DFT results

Calculations on ZrTi3Sb2 (P-3m1) with DFT (r2SCAN) yield a density of 6.89 g/cm³, an energy above competing phases of 123 meV/atom, a cohesive energy of 4.65 eV/atom and a states at Fermi level of 0.86 per eV per atom.
With DFT (r2SCAN), we obtain for La2BiO3Br3 (P21/m, #11) a density of 6.37 g/cm³ and a cohesive energy of 5.13 eV/atom.
With r2SCAN+U, we obtain for CsCoCl3 (P63/mmc) a density of 3.58 g/cm³ and an energy above competing phases of -10 meV/atom.
With DFT (PBE), we obtain for orthorhombic RuTe2 a formation energy of -0.31 eV/atom. When RuTe2 (pyrite type, Pa-3) is measured, the formation enthalpy is -179 kJ/mol (298 K).
With DFT (r2SCAN), we obtain for CmB3C3 (Pm-3n, #223) a density of 9.15 g/cm³, an energy above competing phases of 318 meV/atom and a cohesive energy of 6.51 eV/atom.
Calculations on CsNaTl2Be2F8 (P3m1) with hybrid DFT (HSE06) yield a net magnetic moment of 0.00 μB/atom.
Calculations on TiOs3 (Pm-3m) with DFT (PBE) yield a net magnetic moment of 0.00 μB/atom.
Calculations on Cs2PdAs2 (Cmcm, #63) with hybrid DFT (HSE06) yield a computed band gap of 1.41 eV.
With DFT (r2SCAN), we obtain for TiRhP (Pnma, #62) a density of 7.36 g/cm³, an energy above competing phases of -180 meV/atom, a cohesive energy of 5.75 eV/atom and a states at Fermi level of 0.14 per eV per atom.
Calculations on LaRhPb2 (Cmcm, #63) with DFT (PBE) yield a density of 10.55 g/cm³, an energy above competing phases of 11 meV/atom, a cohesive energy of 4.46 eV/atom and a states at Fermi level of 0.45 per eV per atom.
With DFT (r2SCAN), we obtain for dolomite-type SrMg(CO3)2 a shear modulus of 38 GPa and a Young's modulus of 100 GPa.
Calculations on CrTi2O5 (Cmcm, #63) with r2SCAN+U yield a volume of 11.4 Å³/atom. In experiments on CrTi2O5 (C2/c), the volume is 10.37 Å³/atom (diffraction).